## Cu3Sn4 (space group C2/m)
r²SCAN results
net magnetization: 0.0 Bohr magnetons per atom

## BeTe4Zn3 (space group P-43m)
HSE results
theoretical band gap Eg: 2.8 eV

## CuZn2AlSe4 (space group I-42m)
r²SCAN+rVV10 results
remark: no self-trapped carrier was found
self-trapping energy of the hole polaron: 0.00 eV

## Ba5Co4MnO14 (space group P2_1), S at an interstitial site
r²SCAN+U results
remark: with a doubt in its output
binding energy Eb of one inserted S atom: 0.93 eV

## ε1-Cu3Ge (space group Pmmn), (001) surface
RPBE results
ΔE_S (RPBE): -0.702 eV

## ordered Hg0.8Cd0.2Se0.8S0.2 (space group I-4m2)
r²SCAN+rVV10 results
Debye-averaged speed of sound: 1.45 km/s
highest acoustic velocity v_max over all propagation directions: 3.28 km/s
minimum acoustic velocity v_min over all propagation directions: 0.94 km/s
acoustic impedance Z (polycrystal): 23.0 MRayl
Cahill–Watson–Pohl κL,min at room temperature: 0.33 W/m-K

## Zn4TeSe2S (space group I-42m)
HSE06+D3 results
heat of formation: -0.8 eV atom⁻¹

## P4S6 (space group P21/c)
r²SCAN+rVV10 results
K0: 12 GPa

## Bi2Pb3Te6 (space group R-3m)
r²SCAN+rVV10 results
density ρ: 7.86 g/cm3
energy above the lowest-energy combination of other phases: 3 meV atom⁻¹
E_coh per atom: 3.04 eV atom⁻¹

## lanthanum cobaltite (LaCoO3) (space group C2/c)
HSE results
largest site-resolved magnetic moment: 3.02 μB
Js: 0.41 T
measured: LaCoO3 (phase not stated): saturation moment per atom = 0.14 μB (epitaxial film under tensile strain)

## Ac3Au11 (space group Immm)
r²SCAN+rVV10 results
degree of elongation of the equilibrium particle shape: 1.01
degree of flatness of the equilibrium particle shape: 1.017
Wulff area fraction of the main facet family: 44 %
average surface energy γ_avg of the Wulff particle: 1.10 J/m2
formation energy of a 5 nm nanoparticle: -0.467 eV atom⁻¹
sphericity Ψ of the equilibrium particle shape: 0.95

## AgCu4Zr (space group F-43m)
RPBE results
remark: −1.53 eV on another face
energy of adsorption of OH (GGA-RPBE): -0.91 eV

## AlC3Ti4 (space group P6_3/mmc), substrate: Cu(111)
r²SCAN results
lattice mismatch strain with Cu(111) at the best simple match: 17.7 %
in-plane strain for the best match to the Cu(111) substrate without symmetry breaking: 5.0 %
lattice mismatch strain with Cu(111) for the best simple match that retains symmetry: 17.7 %
minimal coincident interface area (MCIA) with Cu(111) at 2% tolerance: 72 Å²

## BiMo8O48Sc15 (space group Fmm2), (010) face
r²SCAN results
surface energy γ: 0.8 J/m2

## Rb4YBi(IO3)10 (space group C2)
r²SCANh results
heat of formation: -0.8 eV atom⁻¹

## Sc7Al8TaF48 (space group P-1), (101) surface
r²SCAN results
surface energy γ: 1.0 J/m2

## AgCd3 (space group P-6m2)
r²SCAN+rVV10 results
degree of elongation of the equilibrium particle shape: 1
degree of flatness of the equilibrium particle shape: 1.03
Wulff area fraction of the main facet family: 29 %
average surface energy γ_avg of the Wulff particle: 0.82 J/m2
formation energy of a 5 nm nanoparticle: 0.097 eV atom⁻¹
sphericity Ψ of the equilibrium particle shape: 0.92

## monoclinic double perovskite Lu2MnNiO6
r²SCAN+U+rVV10 results
net magnetization: 0.5 Bohr magnetons per atom
measured: saturation moment per atom = 0.52 μB (2.5 K, magnetometry)

## Nb4Ni4Si7 (space group I4/mmm), (211) face, no spin
r²SCAN results
vacuum work function: 4.6 eV

## BLa2Pt4 (space group P2_1/m), (011) face
GGA-PBEsol results
surface energy γ: 1.3 J/m2

## BaO4Sn3 (space group P-62c)
HSE results
theoretical band gap Eg: 2.5 eV

## CaF3Tl (space group R3m)
r²SCAN results
elastic shear modulus: 23 GPa
E: 61 GPa

## Ga9Pd2Sr3 (space group Immm)
r²SCAN+rVV10 results
heat of formation: -0.6 eV atom⁻¹

## ordered TiGe0.5Si0.5 (space group P2_1/m), neutral Ti vacancy
r²SCAN results
net moment change per monovacancy (ΔM_vac): 0.00 μB